MnO2 [Pnnm], +2% uniaxial strain along [001] | MACE-MPA-0 (machine-learned potential) (remark: doubtful) | average volume per atom: 9.9 Å³ per atom; vs experiment: unstrained MnO2 (P42/mnm): volume 9.21 Å³/atom (diffraction)
orthorhombic SiSe2 [Ibam], -0.5% biaxial strain in the (100) plane | HSE06@PBE | calculated smallest direct gap: 2.830 eV
PtNi3GeSi3 [Pm], +1.2% biaxial strain in the (010) plane | LDA | electronic DOS in a window of about ±0.2 eV centered on the Fermi energy: 0.333 states/eV per atom
FePt2Ni [Pmmm] | PBE (remark: doubtful: it includes the strain energy of another functional's geometry) | ΔH_f: -0.18 eV per atom